Computed values

When SrPdO₃ (space group C2/m, monoclinic) (biaxially strained by +1% in the (010) plane) is calculated with DFT-r2SCAN, the lattice constant a is 9.771 Å, the lattice constant b is 5.398 Å, the lattice constant c is 5.388 Å, the density is 5.841 g/cm³, the mean distance to the nearest neighbour is 2.117 Å and the shortest distance from Pd to its first shell of neighbours is 1.998 Å.

When NaGaAs (space group C2/m) (at 3 GPa) is calculated with DFT-HSE06 (remark: without LO-TO splitting), the top optical phonon is 281 cm⁻¹.

When BaCaOS (space group P6₃mc, hexagonal) is calculated with DFT-HSE06, the calculated band gap is 4.48 eV.

We ran DFT-PBEsol on VCrO₂ (space group R-3m, rhombohedral) (remark: not the ground state) and found that its volume is 10.1 Å³ per atom.

When ScAg₂InO₄ (space group P-3m1, trigonal) is calculated with DFT-HSE06, the calculated band gap is 2.20 eV.

We ran DFT-HSE06 on CuAgZnGeS₄ (space group I-4, tetragonal) (applied [110]–[001] shear of +3.38%) and found that its calculated band gap is 1.60 eV.

When Na₂InSbI₃Br₃ (space group P1, triclinic) is calculated with DFT-r2SCAN, the hole mass (harmonic mean over directions) is 0.411 m_e, the highest zone-centre vibration of the computed cell is 163.4 cm⁻¹ and the energy of mixing from Na2InSbI6 and Na2InSbBr6 in the R3 structure is 11.72 meV/atom.

We ran DFT-PBEsol on Na₂Au₂Ba₂Te₃Se (space group P1, triclinic) and found that its mean electron mass is 0.46 electron masses.

As measured, KNO3 (R3m) has a volume of 15.92 Å³/atom (diffraction). We ran MACE-MPA-0 (machine-learned potential) on KNO₃ (space group Pmmn, orthorhombic) and found that its volume is 15.8 Å³ per atom.

When NaCa₂SbO (space group P4/mmm, tetragonal) is calculated with SOGGA, the bulk modulus is 57 GPa.

We ran DFT (LDA) on InGa₂P₂Sb (space group Cm, monoclinic) and found that its density of states within about 0.4 eV of the Fermi level is 0.078 states/eV per atom.

We ran rVV10 on NbWSe₃Te (space group P3m1, trigonal) and found that its volume is 23.4 Å³ per atom.

We ran optB88-vdW on ZrIrCu (space group Cmcm, orthorhombic) (external pressure of 20 GPa) and found that its density of states within about 0.2 eV of the Fermi level is 0.522 states/eV per atom.

We ran PET-OMat-S (machine-learned potential) on NiPt₃Co₄ (space group C222, orthorhombic) (remark: without LO-TO splitting) and found that its top optical phonon is 233 cm⁻¹.

When MnCo₄Cd₂In (space group Pmmm, orthorhombic) is calculated with DFT-r2SCAN, the net moment is 1.23 μB per atom.

We ran r²SCAN+D3(BJ) on Al₂Te₂BrI (space group P1, triclinic) and found that its calculated band gap is 2.24 eV.